crystal  symmetry  case  functional  result  measured
Ga3In3B2N8  Cm  -  PET-MAD-S 1.6 (machine-learned potential)  bulk elastic modulus 178 GPa  -
L10 NiPd  -  -  PBEsol  bulk elastic modulus 209 GPa  -
In2PAs(11-20) surface  R3m  8.6 Å thick  PBE  calculated smallest direct gap 0.997 eV  -
GaAlIn2S6  R3  -  r2SCAN+D4  electron effective mass 0.14 m_e  -
SrCaO4(100) surface  I422  7.3 Å thick  PBE  ionization energy 3.62 eV  -
HfNbCN  R3m  neutral N vacancy, 28-atom cell  r²SCAN  mean outward NN displacement Δr around the defect 0.057 Å; largest atomic shift in the host crystal 0.077 Å  -
CdPbSeTe(11-20) surface  R3m  8.7 Å thick  revTPSS  calculated E_gap 1.78 eV  -
B20 MnSi(001) surface  P213  11.2 Å thick  PBEsol  magnetic moment 0.70 μ_B/atom  -
Cd3ZnSSe3  Cm  -  PBEsol  lattice parameter along the a axis 15.48 Å; unit-cell edge length b 4.143 Å; c lattice constant 7.221 Å; theoretical density 5.441 g cm⁻³; mean nearest-neighbour (NN) spacing 2.503 Å; conventional-cell β 117.7 °  -
NiSi  Pmmn  -  r²SCAN  atomic volume 11.3 Å³/atom  NiSi (Pnma): volume 12.15 Å³/atom (diffraction)
AlBNP  P-6m2  Sn substituting for Al, 11.1% Sn  PBE+D3(BJ)  lattice parameter along the a axis 3.179 Å; c lattice constant 6.396 Å; mean dopant-site bond length (CN = 3) 2.007 Å; change in average atomic volume -0.331 %  -
MgZnTe2  P3m1  -  PET-OMAD-S+D3(BJ) (machine-learned potential)  atomic volume 29.4 Å³/atom  -
Au2SrSe4  I41/a  neutral interstitial H, supercell of 28 atoms  PBEsol  calculated maximum bandgap in the neighbourhood of the Fermi energy 0.275 eV; calculated gap between the highest occupied and lowest unoccupied levels 0.000 eV  -
GaSe  C2/m  -  r2SCAN+D3(BJ)  hole conductivity effective mass (directional harmonic mean) 0.321 m_e  GaSe (phase not stated): hole mass 0.5 m_e (density-of-states, approximate value, p-type, Hall constant)
Cd2ZnMg3Te6  P31m  -  PBEsol  E_f -0.60 eV per atom  -
WO3  Pm-3m  neutral interstitial F, supercell of 32 atoms  PBEsol  net μ_spin per cell 1 Bohr magnetons; maximum spin magnetic moment on a single atom 0.566 Bohr magnetons  -